Calculated properties

Task: estimate the GFN1-xTB (tight binding) result for W3NbSe8 in P-6m2.
Answer: density of states N(E) averaged over approximately E_F ± 0.4 eV 0.320 states/eV per atom, polycrystalline shear modulus in the Voigt-Reuss-Hill approximation 29.11 GPa, Hill Young's modulus E_H 74.04 GPa, C11 153.6 GPa, C12 27.72 GPa and C13 14.02 GPa

Task: estimate the r²SCAN result for Hf2NbTi3C6 in C2/m (-3.6% biaxial strain in the (001) plane, other dimensions held).
Answer: density of states N(E) averaged over approximately E_F ± 0.4 eV 0.179 states/eV per atom, strain-induced change in total energy 66.91 meV/atom and average of the two in-plane principal stresses (tension taken as positive) -29.34 GPa

Q: What does LDA give for PtSb2 in P-3m1?
A: The density of states N(E) averaged over approximately E_F ± 0.4 eV is 0.482 states/eV per atom.

Q: What does LDA give for Al6Zn3Nb4Si3 in Pmm2 (in the unit cell of Nb4Zn3Ga6Si3)?
A: The density of states N(E) averaged over approximately E_F ± 0.4 eV is 0.278 states/eV per atom.

Q: What does r²SCAN give for Hf3Ti4N7 in R-3m?
A: The density of states N(E) averaged over approximately E_F ± 0.4 eV is 0.369 states/eV per atom.

Task: estimate the PBE+D3(BJ) result for SnVS4 in P3m1 (ferromagnetic (10-10) sheets with alternating magnetization).
Answer: density of states N(E) averaged over approximately E_F ± 0.4 eV 0.472 states/eV per atom, highest spin magnetic moment among all atomic sites 0.877 μ_B and energy relative to the ferromagnetically initialized configuration 74.36 meV per V atom

Task: estimate the revPBE result for NbZrHf2O8 in Pmm2 (under biaxial strain of -2% in the (001) plane) (remark: doubtful: the average over energy may be far from the value at the Fermi level itself, and can even change the other way).
Answer: density of states N(E) averaged over approximately E_F ± 0.4 eV 0.268 states/eV per atom

Q: What does GGA-PBEsol give for Ta2CuLaO7 in I-4m2 (remark: doubtful)?
A: The density of states N(E) averaged over approximately E_F ± 0.4 eV is 0.147 states/eV per atom.

Task: estimate the r²SCAN result for ordered Zr0.25Hf0.75Si in Cmc21 (Cmc21 chemical order, 40% hetero-pairs).
Answer: density of states N(E) averaged over approximately E_F ± 0.4 eV 0.254 states/eV per atom

Task: estimate the r²SCAN result for Nb7TiN8 in Cmmm.
Answer: density of states N(E) averaged over approximately E_F ± 0.4 eV 0.429 states/eV per atom

Q: What does LDA give for Al2AgCo in P4/mmm (FM ordering)?
A: The density of states N(E) averaged over approximately E_F ± 0.4 eV is 0.437 states/eV per atom, the spin polarisation in the vicinity of the Fermi level is -0.27 % and the highest spin magnetic moment among all atomic sites is 0.361 μ_B.

Q: What does GGA-PBE give for GeSi6C6Sn in R3m (uniaxial strain ε = -2% along [11-20])?
A: The density of states N(E) averaged over approximately E_F ± 0.4 eV is 0.133 states/eV per atom, the strain-induced change in total energy is 4.502 meV/atom and the axial stress under uniaxial loading (tensile positive) is -5.909 GPa.

Q: What does LDA give for As2AlB3N6 in P3m1?
A: The density of states N(E) averaged over approximately E_F ± 0.4 eV is 0.178 states/eV per atom.

Q: What does GFN1-xTB (tight binding) give for Nb2WMoS8 in Pmm2 (remark: doubtful: it relaxed to a cell whose proportions differ from the given one's by over 8%)?
A: The density of states N(E) averaged over approximately E_F ± 0.4 eV is 0.506 states/eV per atom, the polycrystalline shear modulus in the Voigt-Reuss-Hill approximation is 27.43 GPa, the Hill Young's modulus E_H is 70.48 GPa and the ν_VRH is 0.285.

Task: estimate the r²SCAN result for Cr3P in I-42m.
Answer: density of states N(E) averaged over approximately E_F ± 0.4 eV 0.984 states/eV per atom

Task: estimate the rSCAN result for TiZr5N6 in Pmmm (under biaxial strain of -2% in the (001) plane).
Answer: density of states N(E) averaged over approximately E_F ± 0.4 eV 0.335 states/eV per atom

Q: What does GGA-PBE give for Zn2MnBa in P4/mmm (spin polarization neglected)?
A: The density of states N(E) averaged over approximately E_F ± 0.4 eV is 1.549 states/eV per atom and the energy difference ΔE with respect to the ferromagnetically initialised state is 1109 meV per Mn atom.

Q: What does LDA give for ZrP2 in Pnma ([010] axis strained by -1.5%, remaining dimensions unchanged) (remark: doubtful: the average over energy may be far from the value at the Fermi level itself, and can even change the other way)?
A: The density of states N(E) averaged over approximately E_F ± 0.4 eV is 0.179 states/eV per atom.

Q: What does GGA-PBE give for PdSe2 in Pa-3?
A: The density of states N(E) averaged over approximately E_F ± 0.4 eV is 0.565 states/eV per atom.

Task: estimate the GGA-PBEsol result for CuO in Fm-3m.
Answer: density of states N(E) averaged over approximately E_F ± 0.4 eV 0.720 states/eV per atom and maximum zone-centre vibrational frequency of the computational cell 389.8 cm^-1

Q: What does GGA-PBE give for filled skutterudite Ru4LaSb12 (remark: doubtful)?
A: The density of states N(E) averaged over approximately E_F ± 0.4 eV is 0.309 states/eV per atom.

Q: What does r²SCAN give for Hf7CN6 in R-3m (+2% biaxial strain in (0001), no Poisson relaxation)?
A: The density of states N(E) averaged over approximately E_F ± 0.4 eV is 0.287 states/eV per atom, the strain-induced change in total energy is 17.89 meV/atom and the average of the two in-plane principal stresses (tension taken as positive) is 12.08 GPa.

Task: estimate the rev-vdW-DF2 result for klockmannite CuSe in P63/mmc.
Answer: density of states N(E) averaged over approximately E_F ± 0.4 eV 0.396 states/eV per atom

Q: What does GGA-PBEsol give for Ga2Co6Mn3Sb in P-3m1?
A: The density of states N(E) averaged over approximately E_F ± 0.4 eV is 0.522 states/eV per atom and the highest spin magnetic moment among all atomic sites is 3.053 μ_B.

Task: estimate the GGA-PBE result for ordered Zr0.25Ti0.75Si in P21/m (uniaxial strain ε = +0.75% along [010]) (remark: doubtful: the average over energy may be far from the value at the Fermi level itself, and can even change the other way).
Answer: density of states N(E) averaged over approximately E_F ± 0.4 eV 0.402 states/eV per atom

Q: What does GFN1-xTB (tight binding) give for TaWMo2Se8 in Pmm2?
A: The density of states N(E) averaged over approximately E_F ± 0.4 eV is 0.302 states/eV per atom, the polycrystalline shear modulus in the Voigt-Reuss-Hill approximation is 28.43 GPa and the Hill Young's modulus E_H is 71.95 GPa.

Task: estimate the r²SCAN+D3(BJ) result for Ga2NP in P3m1.
Answer: density of states N(E) averaged over approximately E_F ± 0.4 eV 0.151 states/eV per atom

In experiments on Ga4Mn (Im-3m), the ordered moment is 0.8 μB (for Mn, at 1.5 K, by neutron powder diffraction, on a polycrystal).
Q: What does r²SCAN give for Ga4Mn in Im-3m (under biaxial strain of +2.4% in the (001) plane)?
A: The density of states N(E) averaged over approximately E_F ± 0.4 eV is 0.252 states/eV per atom, the highest spin magnetic moment among all atomic sites is 2.070 μ_B and the average of the two in-plane principal stresses (tension taken as positive) is 4.051 GPa.

Q: What does LAK give for NiCo3Si8 in Cmmm (uniaxial strain ε = +4.5% along [100])?
A: The density of states N(E) averaged over approximately E_F ± 0.4 eV is 0.258 states/eV per atom.

Q: What does r²SCAN give for AgInO in P-42m?
A: The density of states N(E) averaged over approximately E_F ± 0.4 eV is 0.193 states/eV per atom.

Q: What does r²SCAN+rVV10 give for NbTa3ZrHfC6 in Cm (uniaxial strain ε = +2.25% along [001])?
A: The density of states N(E) averaged over approximately E_F ± 0.4 eV is 0.290 states/eV per atom.

Task: estimate the GGA-PBEsol result for Ti4Ta5HfSi6 in Amm2.
Answer: density of states N(E) averaged over approximately E_F ± 0.4 eV 0.665 states/eV per atom